First-principles data

ZrFeRhGa in F4̄3m was studied in PBEsol, where its lowest optical phonon frequency at Γ (imaginary shown as negative) equals 192.3 cm⁻¹.

tin telluride in P6₃mc was studied in LDA, where its lowest optical phonon frequency at Γ (imaginary shown as negative) equals 21.13 cm⁻¹.

Within PBEsol, TiNbIr₆ in P4/mmm is found to have a bulk modulus K of 336 GPa.

Nb₂RuCo in P4/mmm was studied in r2SCAN, where its calculated density equals 9.653 g cm⁻³, its average nearest-neighbor distance ⟨dNN⟩ equals 2.707 Å, its cell parameter a equals 4.106 Å, its c-axis lattice parameter equals 3.528 Å and its ⟨d⟩ from the Co site to its 12 NNs equals 2.772 Å.

Ca₆ZrSe₈ in Fm3̄m ((111) plane strained biaxially by +1.2%) was studied in r²SCAN+D3(BJ)-ATM, where its theoretical direct band gap equals 1.996 eV.

GaAl3As3Sb in Cm was studied in HSE06, where its theoretical direct band gap equals 1.716 eV.

Within PBEsol, ZrIr₂Pt in P4/mmm is found to have a Debye temperature from elastic constants of 405.1 K.

Within r²SCAN+D3(BJ), TaW₅ in Cmmm ([001] axis strained uniaxially by -1.2%) is found to have a theoretical E_gap of 0.00 eV.

Cs3VO4 in Imm2 was studied in LDA, where its CBM effective mass equals 0.72 m₀.

LiTaN2 in I-42d was studied in MN12-L, where its CBM effective mass equals 0.54 m₀.

Cu2InGaSe4 in I-4 (+2% uniaxial strain along [110]) was studied in r2SCAN, where its lowest optical phonon frequency at Γ (imaginary shown as negative) equals 59.58 cm⁻¹.

NiAs-type scandium monotelluride in P6₃/mmc (under uniaxial strain of +3% in the [112̄0] direction, other dimensions fixed) was studied in TM (remark: doubtful), where its mean Fermi velocity ⟨vF⟩ equals 3.036 10⁵ m/s.

As measured, LaCo2P2 (tetragonal, I4/mmm) at ambient pressure has a saturation moment per atom of 0.156 μB (magnetic measurement). Within MN15-L, ThCr2Si2-type LaCo₂P₂ in I4/mmm (under 4 GPa pressure) is found to have a net magnetization of 0.50 μB per atom.

Within PBEsol+D3(BJ), CsRbAu₂Cl₂F₄ in Cm (remark: doubtful) is found to have a harmonic average of the effective mass of holes over crystal directions of 2.437 m₀.

Mg2HgZn3S6 in P3m1 was studied in SevenNet-l3i5 (machine-learned potential), where its E_f equals -0.88 eV per atom.

Measurements on Nb3In (Pm-3n) at ambient pressure find a volume of 18.64 Å³/atom (diffraction). Within MACE-MPA-0 (machine-learned potential), A15 Nb₃In (under 6 GPa pressure) is found to have a V/N of 18.0 Å³ per atom.

Within vdW-DF2, Co2PdAl3 in P-3m1 is found to have a net magnetization of 0.22 μB per atom.

CsAgO2 in C2/c was studied in r²SCAN+D3(BJ), where its E_f equals -0.76 eV per atom.

InAl₂ in R3̄m was studied in PBEsol, where its near-Fermi-level density of states (DOS, window half-width ≈ 0.2 eV) equals 0.388 states/eV per atom, its GH equals 10.33 GPa, its Young's modulus E in the Hill approximation equals 29.01 GPa, its elastic tensor component C11 equals 66.75 GPa, its elastic tensor component C12 equals 46.59 GPa and its elastic tensor component C13 equals 39.06 GPa.

Within vdW-DF-C09, HfPd₄Au in F4̄3m is found to have a near-Fermi-level density of states (DOS, window half-width ≈ 0.2 eV) of 0.413 states/eV per atom.

TiVGe in P4/nmm (+1.2% [001]/[110] shear strain) was studied in r2SCAN, where its near-Fermi-level density of states (DOS, window half-width ≈ 0.2 eV) equals 0.528 states/eV per atom, its free-carrier plasma energy averaged over all directions equals 3.824 eV, its bulk resistivity × MFP, directional mean equals 13.67 10⁻¹⁶ Ω m², its E_strained − E_unstrained equals 0.629 meV/atom and its tangential stress equals 1.121 GPa.

Within PBEsol, RhNiCu₂ in Fm3̄m is found to have a near-Fermi-level density of states (DOS, window half-width ≈ 0.2 eV) of 1.391 states/eV per atom, a mean Fermi velocity ⟨vF⟩ of 1.803 10⁵ m/s, a degree of spin polarisation around EF of -64.37 %, an elastic tensor component C11 of 196.0 GPa, an elastic tensor component C12 of 209.8 GPa and an elastic tensor component C44 of 122.5 GPa.

Within B1WC, SrMgZn₂F₈ in Cmmm (+2.4% (001) biaxial strain, out-of-plane dimension fixed) is found to have a theoretical direct band gap of 6.631 eV.

HgCd3S2Se2 in Pmm2 was studied in HSE06, where its calculated density equals 5.775 g cm⁻³, its average nearest-neighbor distance ⟨dNN⟩ equals 2.586 Å, its cell parameter a equals 4.261 Å, its b-axis lattice constant equals 4.261 Å, its c-axis lattice parameter equals 12.03 Å and its ⟨d⟩ from the Cd site to its 4 NNs equals 2.605 Å.

Pt₃Cu in I4/mmm was studied in SOGGA, where its E_f equals -0.07 eV per atom.

RbKAlF₅ in Pmmm (+4.5% [010]/[100] shear strain) was studied in r²SCAN+D3(BJ), where its static dielectric constant equals 5.0.

Within r2SCAN, RuCu₂Al in F4̄3m is found to have a V/N of 12.6 Å³ per atom.

Within HSE06+D3(BJ), Al₄Se₃S₃ in Cm ([001] axis strained uniaxially by -1%) is found to have a lowest optical phonon frequency at Γ (imaginary shown as negative) of 53.69 cm⁻¹.

AlS in Pnnm was studied in HSE06, where its theoretical direct band gap equals 2.809 eV.

Within HSE06+D3(BJ), ZrHf2SSe5 in P3m1 is found to have a bulk modulus K of 44 GPa.

Within LDA, WReTeSe₃ in Pmn2₁ is found to have a near-Fermi-level density of states (DOS, window half-width ≈ 0.4 eV) of 0.409 states/eV per atom.

Within r2SCAN, YPd₆Zn in P4/mmm is found to have a phonon contribution to the basal-plane electrical resistivity at 300 K of 27.48 μΩ-cm, a c-axis resistivity due to electron-phonon scattering at 300 K of 25.69 μΩ-cm, an electron-phonon interaction constant lambda of 0.451 and an electronic mean free path at T = 300 K of 6.380 nm.